First-principles data

hexagonal SiSn (#186) was studied in PET-OMat-S (machine-learned potential), where its structural energy difference relative to the P3m1 form equals 1.41 meV atom⁻¹.
Measurements on CdS (F-43m) find a volume of 24.81 Å³/atom (diffraction). Within Stillinger-Weber (force field), tetragonal cadmium sulphide (#136) is found to have a cell volume per atom of 27 Å^3/atom.
BaVS2H (P4/mmm) was studied in DFT-r2SCAN, where its cell volume per atom equals 19 Å^3/atom.
orthorhombic MnTi2CrZr2 (#63) was studied in WC (remark: doubtful: it includes the strain energy of another functional's geometry), where its formation energy from the elements equals -0.1 eV per atom.
Within rVV10, monoclinic C4O6 (#14) is found to have a ρ_calc of 2.148 g/cc, a mean nearest-neighbour distance of 1.290 Å, an a of 4.725 Å, a unit-cell parameter b of 5.836 Å, a lattice constant c of 9.073 Å and a conventional-cell β of 117.1 °.
monoclinic In2Pd3Co (#8) (at the lattice parameters of CoCu3In2) was studied in DFT-PBEsol, where its mean nearest-neighbour distance equals 2.600 Å and its average distance from the Pd site to its 12 nearest neighbors equals 2.744 Å.
Within OFR2, hcp Al (P63/mmc) (-1.6% uniaxial strain along [0001]) is found to have a DOS near EF (about ±0.2 eV) of 0.414 states/eV per atom and an average vF of 14.30 10⁵ m/s.
Within DFT-PBEsol, monoclinic SnK2SeTe (#11) (+2.25% [010] uniaxial strain) is found to have an energy relative to the unstrained structure of 1.818 meV atom⁻¹ and a stress along the uniaxial loading direction (positive for tension) of 0.723 GPa.
When unstrained Fe3Ga (Pm-3m) is measured, the volume is 12.67 Å³/atom (diffraction). Within DFT-PBEsol, D019 Fe3Ga (P63/mmc) (+1.5% biaxial strain in the (0001) plane) is found to have a cell volume per atom of 12 Å^3/atom.
Within DFT (LDA), hcp Ar (P63/mmc) (at 4 GPa) is found to have a cell volume per atom of 23 Å^3/atom.
tetragonal SnCo2Fe (#123) was studied in SevenNet-0 (machine-learned potential) (remark: doubtful: it relaxed to a cell whose proportions differ from the given one's by over 8%), where its incompressibility equals 171 GPa.
Within SevenNet-0 (machine-learned potential), TaMn3Pd12 (P4/mmm) is found to have a G_Hill of 39.83 GPa, a modulus of elasticity (Hill average) of 108.0 GPa, an elastic stiffness constant C11 of 159.3 GPa, an elastic stiffness constant C12 of 113.2 GPa, an elastic stiffness constant C13 of 108.6 GPa and an elastic stiffness constant C33 of 145.0 GPa.
Experiment gives La2O3 (P-3m1) a band gap of 6.0 eV (indirect, approximate). hexagonal lanthana (#164) was studied in GW (G0W0@PBE), where its theoretical bandgap equals 5.7 eV.
Within r2SCAN+D3(BJ), trigonal WV2S4Te2 (#156) (at the lattice parameters of Ta2WS4Te2) is found to have a net magnetization of 0.2 μ_B/atom.
As measured, SrTe (Fm-3m) has a refractive index of 2.41 (at 589 nm). Within DFT-HSE06, CsCl-type strontium telluride is found to have a strong-absorption onset (α = 10 μm⁻¹) of 2.622 eV, a R(589 nm) of 23.97 %, a refractive index n (λ = 589 nm) of 2.918, an imaginary part of the refractive index at 589 nm of 0.012, a refractive index n (λ = 193 nm) of 1.532 and an imaginary part of the refractive index at 193 nm of 1.954.
Within DFT (LDA), rhombohedral ZrBaN2 (#166) ((10-10) biaxial strain, ε = +1.6%) (remark: doubtful: the average over energy may be far from the value at the Fermi level itself, and can even change the other way) is found to have a DOS near EF (about ±0.2 eV) of 0.174 states/eV per atom.